Simulation summary

formula, space group, case, method, computed E_gap [eV], observed
CoPt2Cu2Al, "Fmm2, No. 42", pressure: 3 GPa, DFT-PBEsol, 0.00, -
ordered W0.5Mo0.5Pd2, "P4/mmm, No. 123", "+1.5% shear, axes [001] and [110]", MVS, 0.00, -
anti-La2O3-type Mg3N2, -, ε_biax = +3% in the (11-20) plane, DFT-HSE06, 2.55, unstrained Mg3N2 (Ia-3): band gap 2.8 eV
C2H2N4O12, P21/c, -, HSE06+D3(BJ), 5.94, -
NiPd5Si3, "I-4m2, No. 119", -, DFT (LDA), 0.00, -
ferroelectric LiTaO3, -, +2% axial strain in the [1-100] direction, r²SCAN0, 6.32, unstrained LiTaO3 (R3c): band gap 4.6 eV
CH3Cl3Sn, "Pnma, No. 62", pressure: 3 GPa, HSE06+D3, 5.10, -
Ni4BPb, "P4/mmm, No. 123", -, DFT-HSE06, 0.00, -
Cd5BeSe4Te2, P3m1, -, DFT-HSE06, 1.00, -
C7H5Br2NO2, "P-1, No. 2", +1.5% axial strain in the [001] direction, r²SCAN+SOC, 2.89, -
Ca2HgO3, "Immm, No. 71", -, DFT-HSE06, 1.79, -
Sc2O3, "R-3c, No. 167", -, DFT (LDA), 4.12, Sc2O3 (Ia-3): band gap 5.7 eV